{"compound": "BaSr3Sb2O (100)", "space_group": "#107", "system": "5.0 Å film", "method": "PBEsol", "calculated Eg (direct) [eV]": 0.791}
{"compound": "Mg4Pd6SnPb", "space_group": "C2/m", "method": "vdW-DF-cx", "N(E) within ~0.4 eV of EF [states/eV per atom]": 0.369}
{"compound": "Fe4CoPt3", "space_group": "#12", "system": "Cu-for-Pt substitution (next to 4 Co and 8 Fe), 1 in 12", "method": "PBEsol", "ΔE_sub [eV]": 0.75}
{"compound": "TiNiSi-type MnCoGe", "expt.": "ordered moment = 3.54 μB (for Mn, 1.2 K, neutron powder diffraction)", "method": "HSE06", "N(E) within ~0.4 eV of EF [states/eV per atom]": 0.212, "spin polarisation in the vicinity of the Fermi level [%]": 19.32, "max. atomic spin moment ms [μ_B]": 3.707}